Compound  Symmetry  System  measured  Theory  Remark  Result
Ta2O5  Pmmn  -  Ta2O5 (Amm2): band gap 4.0 eV (powder, diffuse reflectance)  PBE0@PBE  -  calculated Eg^dir 5.353 eV
1T-hafnium disulfide  P-3m1  -  band gap 1.7 eV  HSE06  -  calculated energy gap 1.64 eV
monoclinic CoMn4Li7O12  C2  +1% biaxial strain in the (001) plane  -  PBEsol  not the ground state  maximum distance from Li to its first-shell neighbors 2.220 angstrom; lattice strain Δd/d0 of the (001) planes -0.481 %
ilmenite sodium niobate  -  +1% uniaxial strain along [11-20]  -  PBE  -  mean ε_trans -0.309 %
orthorhombic tantalum trialuminide (TaAl3)  Imm2  -  TaAl3 (I4/mmm): volume 15.75 Å³/atom (293 K, diffraction)  PBE  -  volume 16.4 Å³ per atom
trigonal Ga3PAs2  P3m1  +2.25% shear strain between [0001] and [1-100]  -  PBE  -  electron effective mass 0.04 mₑ
hexagonal InAg2  P6_3/mmc  -  -  r2SCAN  -  volume 19.1 Å³ per atom
colquiriite-type CrCaLiF6  -  +6.75% shear strain between [1-100] and [0001]  -  PBEsol+U  -  magnetic moment per atom 0.33 μB/atom
HfZr2MoO8  P-4m2  -  -  HSE06@PBE  -  calculated energy gap 2.46 eV
CdSn2ZnO4  P4mm  at 2 GPa  -  LDA  -  calculated energy gap 0.92 eV
orthorhombic chlorine trifluoride (ClF3)  Cmc2_1  -  ClF3 (solid, Pnma): density 2.53 g/cm³ (153 K)  rev-vdW-DF2  -  density ρ 2.524 g/cm^3; mean nearest-neighbor separation 1.720 angstrom; c-axis lattice parameter 6.188 angstrom; average distance from the Cl site to its 2 nearest neighbors 1.689 angstrom
WVTe4  -  sheet, on the lattice of TaWTe4  -  PBEsol  -  E_vac − EF 4.98 eV
HfZrN2  P4/mmm  -1.5% uniaxial strain along [110], other dimensions held  -  PBE  -  mean nearest-neighbor separation 2.250 angstrom; minimum first-shell coordination distance d_min of N 2.250 angstrom; maximum distance from N to its first-shell neighbors 2.284 angstrom
VSnSe4  P-3m1  -  -  LDA  -  mean density of states in a window of roughly ±0.2 eV centred on EF 0.476 states/eV per atom; spin polarisation near the Fermi level 69.81 %; maximum local spin moment 1.409 Bohr magnetons
Zn3HgSTe3  Pmm2  -  -  PBEsol  -  VRH shear modulus G 22.16 GPa; Young's modulus (Voigt–Reuss–Hill average) 58.28 GPa
GeSb2S2Te2  -  sheet, -0.8% biaxial strain in its plane  -  HSE06@PBE  -  calculated Eg^dir 1.528 eV